Simulation summary

compound & space group & case & theory & calculated smallest direct gap [eV] & measured \\
\hline
oldhamite (calcium monosulfide) & - & - & DFT (PBE) & 3.560 & smallest direct gap = 5.34 eV \\
Y3ScO6 & P3m1 & - & DFT-LDA & 4.068 & - \\
MgCo2O4 & Fd-3m & started as Fd-3m & DFT (PBEsol) & 0.743 & - \\
geikielite (MgTiO3) & R-3 & - & HSE06 hybrid DFT & 5.340 & band gap = 3.7 eV (298 K) \\